Calculated properties

Formula & Space group & System & Functional & Remark & Average volume per atom [Å3/atom] & experimental value \\
\hline
HgBe$_3$S$_2$Se$_2$ & Pmm2, #25 & - & PET-MAD-S 1.6+D3(BJ) (machine-learned potential) & - & 18 & - \\
hexagonal Rb$_3$Sb & P6$_3$/mmc, #194 & - & GGA-PBEsol & - & 48 & - \\
ordered W$_{0.5}$Mo$_{0.5}$Se$_{1.75}$Te$_{0.25}$ & Pm, #6 & -2% biaxial strain in the (001) plane & PBE+D3(BJ) & - & 20 & - \\
ordered SrZr$_{0.5}$Ti$_{0.5}$O$_3$ & Fm$\bar{3}$m, #225 & +2% uniaxial strain along [111] & GGA-PBEsol & - & 13 & - \\
ZrZn2Al & P4/mmm & - & revPBE & - & 17 & - \\
orthorhombic BaTiO$_3$ & - & - & rigid-ion Morse (force field) & doubtful & 13 & volume = 12.87 Å³/atom (diffraction) \\
monoclinic Ga$_2$S$_3$ & Cc, #9 & - & r2SCAN meta-GGA & - & 22 & volume = 21.34 Å³/atom (294 K, diffraction) \\
cubic PbZrO$_3$ & - & at 6 GPa & SCAN & - & 14 & PbZrO3 (Pbam) at ambient pressure: volume = 14.25 Å³/atom (300 K, diffraction) \\
tantalum tungsten nitride (Ta$_3$W$_3$N$_4$) & P4mm, #99 & +2.25% uniaxial strain along [001] & GGA-PBEsol & - & 12 & - \\
barium thallium rhenium oxide (Ba$_2$TlReO$_6$) & Fm$\bar{3}$m, #225 & - & SevenNet-0 (machine-learned potential) & - & 18 & - \\
GeSi$_3$C$_3$Sn & Pmm2, #25 & - & GGA-PBE & - & 14 & - \\
B27 TiSi & - & - & GGA-PBE & - & 15 & - \\
TaGeC$_2$ & P3m1, #156 & P3m1 order with 38% unlike pairs & MACE-MPA-0 (machine-learned potential) & - & 13 & - \\
monoclinic WO$_3$ & P2$_1$/c, #14 & - & GGA-PBEsol & - & 14 & volume = 13.22 Å³/atom (diffraction) \\
Rh & - & - & GFN1-xTB (tight binding) & - & 14 & volume = 13.75 Å³/atom (diffraction) \\
WMo3S8 & Imm2 & +1.2% biaxial strain in the (010) plane & PBE+D3(BJ) & - & 18 & - \\
Ge3Si11 & Imm2 & at 6 GPa & GFN1-xTB (tight binding) & - & 21 & - \\
titanium nitride (TiN) & - & +2% uniaxial strain along [001] & GGA-PBEsol & - & 9 & unstrained TiN (Fm-3m): volume = 9.51 Å³/atom (diffraction) \\
B20 MnSi & P2$_1$3, #198 & -2.4% biaxial strain in the (001) plane & MACE-MPA-0 (machine-learned potential) & - & 11 & unstrained MnSi (P213): volume = 11.82 Å³/atom (diffraction) \\
Cr3MoO12 & R-3 & - & GGA-PBE & - & 13 & - \\
KCdCO3F & P-6m2 & - & r2SCAN meta-GGA & - & 14 & volume = 14.44 Å³/atom (293 K, diffraction) \\
CsCl-type LiAg & Pm-3m & - & GGA-PBE & - & 16 & volume = 15.90 Å³/atom (diffraction) \\
magnesium manganese phosphide (Mg$_3$Mn$_{20}$P$_6$) & Fm$\bar{3}$m, #225 & - & GGA-PBE & - & 12 & - \\
Ti-Ta-Mo-Al compound TiTaMoAl$_9$ & Fmm2, #42 & - & GGA-PBEsol & - & 15 & - \\